KCl (potassium chloride) by RPBE => v_L 3.66 km/s, transverse sound velocity 2.12 km/s, Θ_D 212 K; vs experiment: longitudinal speed of sound 3.92 km/s (300 K, isotropic average from single-crystal constants), transverse speed of sound 2.178 km/s (NaCl structure, polycrystal, derived from elastic constants and density, VRH average), Debye temperature 230 K (sylvite)
hauerite (MnS2) [Pa-3] by HSE06+D3 (remark: D3 may have made this false) => theoretical E_gap 2.12 eV; vs experiment: band gap 2.0 eV (approximate value quoted from Zhou et al.)
RbCuZrS3 (rubidium copper zirconium sulfide) [Cmcm, No. 63] by vdW-DF3-opt2 => unit cell dimension a 3.744 Å, unit-cell edge length b 14.487 Å, c-axis lattice parameter 9.766 Å; vs experiment: a = 3.76 Å (single crystal, 293 K, single-crystal X-ray diffraction, on the paper's own axes)
Heusler AlZrPd2 by B3LYP => unit cell dimension a 6.497 Å; vs experiment: a = 6.394 Å (polycrystal, powder X-ray diffraction)
CsErZnSe3 (cesium erbium zinc selenide) [Cmcm, No. 63], after r2SCAN+rVV10 structural relaxation by an optimally tuned hybrid (remark: 4f levels left out) => theoretical E_gap 3.80 eV; vs experiment: optical gap 2.56 eV (for the face normal to the 10.9 Å axis, at an unstated temperature, by optical absorption, on a single crystal)
zinc-blende CuBr by revPBE+D3 => formation enthalpy -0.06 eV/atom; vs experiment: formation enthalpy -25 kcal/mol (298 K)
dolomite CaMg(CO3)2 [R-3] by r2SCAN+D4 => theoretical E_gap 5.88 eV
TiAu2 [I4/mmm] by BEEF-vdW => unit cell dimension a 3.479 Å, c-axis lattice parameter 8.724 Å; vs experiment: a = 3.419, c = 8.514 Å (C11b)
In2Li2SiS6 [Cc, No. 9], at the r2SCAN geometry by QSGW with the vertex => theoretical E_gap 4.14 eV; vs experiment: band gap 3.61 eV
scheelite-type MoPbO4 by PBE+D3 (remark: D3 may have made this false; of the electrons alone, at long wavelengths) => index of refraction 2.29, n_max − n_min 0.0973; vs experiment: refractive index 2.4 (wulfenite, at 589 nm, single value), size of the birefringence 0.122 (wulfenite, at 589 nm)
Heusler SnVFe2 by r2SCAN meta-GGA => formation enthalpy 0.05 eV/atom
monticellite (MgCaSiO4) [Pnma, No. 62] by r2SCAN meta-GGA => isotropic shear modulus 59.6 GPa, E_iso 152 GPa, isotropic transverse contraction ratio 0.273, stiffness matrix element C11 157 GPa, stiffness matrix element C33 234 GPa, stiffness matrix element C44 64.5 GPa; vs experiment: shear modulus 55.2 GPa (monticellite (olivine), single crystal, 298 K, isotropic average)
nantokite (CuCl), at the r2SCAN geometry by HSE06 hybrid DFT => theoretical E_gap 2.41 eV; vs experiment: band gap 3.43 eV (zincblende, 4.2 K, direct)
antifluorite Mg2Ge [Fm-3m, No. 225] by DFT (PBEsol) => unit cell dimension a 6.362 Å; vs experiment: a = 6.38 Å (300 K)
KSi2P3 [C2/c, No. 15] by DFT (PBE) => cell volume per atom 23.1 Å^3/atom; vs experiment: volume 22.44 Å³/atom (296 K, diffraction)
defect chalcopyrite Ga2CdS4 by r2SCAN meta-GGA => theoretical direct band gap 2.71 eV; vs experiment: smallest direct gap 3.25 eV (thiogallate, 300 K, forbidden transition, optical)
RbFeMo2O8 (rubidium iron molybdenum oxide) [P-3m1, No. 164] by BLYP => unit cell dimension a 5.800 Å, c-axis lattice parameter 8.036 Å; vs experiment: a = 5.69, c = 7.48 Å
BaLa2ZnO5 (barium lanthanum zinc oxide) [I4/mcm, No. 140] by r2SCAN0 (remark: of the electrons alone, at long wavelengths) => index of refraction 1.99, n_max − n_min 0.0217
Ti2Sm2O5S2 [I4/mmm, No. 139] by HSE06+D3 (remark: 4f levels left out) => theoretical direct band gap 1.99 eV; vs experiment: band gap 2.0 eV
Zn2P2S6 [C2/m, No. 12] by B3LYP (remark: it relaxed far from the starting structure) => theoretical direct band gap 3.81 eV
CsMnBr3 (cesium manganese bromide) [P63/mmc, No. 194] by r2SCANh => site-resolved spin magnetic moment of Mn 4.53 μ_B; vs experiment: ordered moment 3.3 μB (for Mn, neutron diffraction)
orthorhombic Ag2SO4 by LAK => formation enthalpy -1.14 eV/atom; vs experiment: formation enthalpy -716 kJ/mol (298.15 K, evaluated thermochemical table)
LaV2Al20 intermetallic [Fd-3m, No. 227] by HSE06+D3 => magnetic moment per atom 0.00 μB/atom
Pt5Se4 (platinum selenide) [P21/c, No. 14] by r2SCAN+D4 => unit cell dimension a 6.605 Å, unit-cell edge length b 4.630 Å, c-axis lattice parameter 11.168 Å, beta 101.57 degrees; vs experiment: a = 6.577, b = 4.61, c = 11.122 Å (X-ray diffraction, on the paper's own axes)
cubic double perovskite WMgBa2O6 by rVV10 (remark: without LO-TO splitting) => highest optical phonon frequency at Γ 773 cm^-1; vs experiment: highest zone-centre phonon 812 cm⁻¹ (powder, Raman)
HgIn2Te4 [I-42m], on the r2SCAN+rVV10 structure by G₀W₀@r2SCAN => theoretical E_gap 1.38 eV; vs experiment: band gap 0.9 eV (defect stannite, single crystal, 300 K, direct, E perpendicular to c, electroreflectance)
TiS3 (titanium sulfide) [P21/m, No. 11] by SCAN => formation enthalpy -1.14 eV/atom
CsTbCdSe3 (cesium terbium cadmium selenide) [Cmcm, No. 63], after r2SCAN+rVV10 structural relaxation by r2SCAN0 (remark: 4f levels left out) => theoretical E_gap 4.03 eV; vs experiment: band gap 2.6 eV (single crystal, (001) face)
zircon VLuO4 by r2SCAN meta-GGA (remark: without LO-TO splitting) => highest optical phonon frequency at Γ 922 cm^-1; vs experiment: highest zone-centre phonon 899 cm⁻¹ (Raman)
monoclinic Al13Fe4 by BLYP => v_L 7.13 km/s, transverse sound velocity 4.14 km/s, Θ_D 556 K
Fe3Al2Si4 (iron aluminum silicide) [Cmcm, No. 63] by DFT (PBE) => magnetic moment per atom 0.00 μB/atom
brownmillerite Fe2Ca2O5 by DFT (PBEsol) => formation enthalpy -2.13 eV/atom; vs experiment: formation enthalpy -511.3 kcal/mol (298 K)